Simulation summary

* SnZnRb2Se4 (No. 70): DFT-HSE06 calculated E_gap 2.7 eV
* Cr3KS5 (No. 12): DFT-HSE06 calculated E_gap 1.9 eV
* Cd7HgAg16Si8S32 (No. 8): HSEsol calculated E_gap 2.1 eV
* MoRa2O5 (No. 1): DFT-HSE06 calculated E_gap 3.9 eV
* HgAgBr3 (No. 12): DFT-HSE06 calculated E_gap 2.7 eV
* Be2AuRu (No. 123): DFT-r2SCAN calculated E_gap 0.0 eV
* HfPS (No. 71): DFT-HSE06 calculated E_gap 0.0 eV
* Ti4Tl2O9 (No. 12): DFT-HSE06 calculated E_gap 4.1 eV
* In2Li2GeSe6 (No. 9): G0W0 with spin-orbit coupling calculated E_gap 2.6 eV; vs experiment: band gap = 2.3 eV (powder)
* Zn3N2 (Ia-3): r2SCANh calculated E_gap 0.8 eV; vs experiment: Zn3N2 (cubic, Ia-3): band gap = 1.23 eV (film)
* Ba24Hf5ReO36 (P-3): r2SCANh calculated E_gap 2.4 eV
* chalcopyrite lithium indium sulfide (No. 122): DD-r2SCANH with spin-orbit coupling calculated E_gap 4.0 eV; vs experiment: LiInS2 (Pna21): band gap = 3.56 eV (298 K)